Calculations on LaY2NC2 (P-3m1) (+2% biaxial strain in the (0001) plane) with DFT-HSE06 yield a volume of 17 Å³/atom.
With DFT-HSE06, we obtain for Hg₃Se₅TeZn₃ (P3m1) a volume of 27 Å³/atom.
With DFT (LDA), we obtain for CaO₂ (Immm) (-0.75% (100) biaxial strain) a volume of 12 Å³/atom.
When F3KZn (Pm-3m) is measured, the volume is 13.29 Å³/atom (diffraction). With DFT (LDA), we obtain for perovskite F₃KZn a volume of 12 Å³/atom.